First-principles data

DFT-HSE06 run on Ta2Ga (space group P63/mmc) finished: atomic volume = 16.8 Å³/atom
PET-MAD-S 1.6+D3(BJ) (machine-learned potential) run on YAl3N4 (space group R3m) finished: atomic volume = 12.1 Å³/atom
DFT-HSE06 run on Ca2AuN (space group R-3m) finished: atomic volume = 20.6 Å³/atom [expt.: Ca2AuN (Cmcm): volume = 19.89 Å³/atom (diffraction)]
MACE-MPA-0 (machine-learned potential) run on TiTa3Nb2C6 (space group P3m1) finished: atomic volume = 11.1 Å³/atom
optB86b-vdW run on V3Ir5 (space group Amm2) finished: atomic volume = 13.8 Å³/atom
PBEsol+U run on BeAg2TiS4 (space group I-42m) finished: atomic volume = 19.7 Å³/atom
mBEEF run on ScIrSn (space group F-43m) finished: atomic volume = 21.0 Å³/atom
DFT-PBEsol run on CoAs2 (space group P21/c), +1% uniaxial strain along [010] finished: atomic volume = 15.1 Å³/atom [expt.: unstrained CoAs2 (P21/c): volume = 15.42 Å³/atom (diffraction)]
PET-MAD-S 1.6 (machine-learned potential) run on KMg4Sb3 (space group R-3m) finished: atomic volume = 30.2 Å³/atom
DFT-PBEsol run on galena (PbS) (space group Fm-3m), -1% biaxial strain in the (111) plane finished: atomic volume = 25.5 Å³/atom [expt.: unstrained PbS (Fm-3m): volume = 25.98 Å³/atom (200 K, diffraction)]
DFT (LDA) run on Li2InCl3 (space group P-4m2), at 4 GPa finished: atomic volume = 19.0 Å³/atom
DFT-HSE06 run on LiSr2PO (space group P4/mmm) finished: atomic volume = 20.4 Å³/atom
DFT-r2SCAN run on NbW (space group Fd-3m), -2% uniaxial strain along [001] finished: atomic volume = 16.6 Å³/atom
DFT-PBEsol run on Hg5S2SeTe2 (space group C2/m) finished: atomic volume = 23.6 Å³/atom
DFT-r2SCAN run on SrAgSi3 (space group I4mm), +1.2% biaxial strain in the (110) plane finished: atomic volume = 20.0 Å³/atom
DFT-HSE06 run on ZrGeTe (space group P4/nmm) finished: atomic volume = 21.5 Å³/atom [expt.: volume = 21.42 Å³/atom (diffraction)]
rVV10 run on hexagonal La2O3 (space group P-3m1), +0.8% biaxial strain in the (10-10) plane finished: atomic volume = 17.0 Å³/atom [expt.: unstrained La2O3 (Ia-3): volume = 18.62 Å³/atom (diffraction)]
MACE-MPA-0 (machine-learned potential) run on eta-Ti3N2 (space group R-3m), at 20 GPa finished: atomic volume = 10.4 Å³/atom
DFT (LDA) run on AgNCO (space group P21/m) finished: atomic volume = 13.3 Å³/atom [expt.: volume = 14.89 Å³/atom (diffraction)]
BEEF-vdW run on Ag2ZnSiSSe3 (space group Cm) finished: atomic volume = 24.5 Å³/atom
DFT-HSE06 run on Ca2Cu4SeS3 (space group Cm) finished: atomic volume = 18.1 Å³/atom
PET-MAD-S 1.6 (machine-learned potential) run on Cu2CdGeSe2Te2 (space group Fmm2) finished: atomic volume = 25.9 Å³/atom
DFT-HSE06 run on K2Pb2S3 (space group C2/m) finished: atomic volume = 33.4 Å³/atom
r²SCANh run on Ca2PF (space group Pmmn), +3% biaxial strain in the (001) plane finished: atomic volume = 21.8 Å³/atom
MACE-MPA-0 (machine-learned potential) run on Ti4CoPd (space group P4/mmm) finished: atomic volume = 15.2 Å³/atom
DFT-HSE06 run on CuAu2AsTe4 (space group I-42m) finished: atomic volume = 29.3 Å³/atom
optB88-vdW run on In3PAsSb (space group C2221) finished: atomic volume = 31.0 Å³/atom
DFT-r2SCAN run on RbCuS (space group P63/mmc) finished: atomic volume = 23.3 Å³/atom
SevenNet-0 (machine-learned potential) run on HfTaAl2 (space group Cmmm) (remark: doubtful: it relaxed to a cell whose proportions differ from the given one's by over 8%) finished: atomic volume = 17.6 Å³/atom
DFT-PBEsol run on ZrTiNbN3 (space group P312) finished: atomic volume = 10.8 Å³/atom
DFT-PBEsol run on Ga4SnSb2Se (space group I-42m) finished: atomic volume = 27.6 Å³/atom
MACE-MPA-0 (machine-learned potential) run on Ti2W (space group Cmcm) finished: atomic volume = 16.2 Å³/atom